DFT results

- SnTiBa2O6 [No. 99]: LDA formation energy -3.0 eV/atom
- spinel CdAl2S4 [Fd-3m]: PBE+D3(BJ) (remark: doubtful: it includes the strain energy of another functional's geometry) formation energy -1.1 eV/atom
- VWN2 [No. 164]: PBE formation energy -0.7 eV/atom
- α-GaN: PBE formation energy -0.4 eV/atom; vs experiment: formation enthalpy = -100 kJ/mol
- MoNbS3Se [No. 8], sheet, 1-layer: LDA (remark: doubtful: it includes the strain energy of another functional's geometry) formation energy -1.0 eV/atom
- BiNaSSe [No. 160]: PET-MAD-S 1.6 (machine-learned potential) formation energy -0.9 eV/atom
- AlB3N4, sheet: PBE+D3(BJ) (remark: doubtful: it includes the strain energy of another functional's geometry) formation energy -0.9 eV/atom
- alpha-Ga2O3: AM05 (remark: doubtful: it includes the strain energy of another functional's geometry) formation energy -1.8 eV/atom; vs experiment: Ga2O3 (β, C2/m): formation enthalpy = -260.3 kcal/mol, or -2.258 eV/atom (298 K)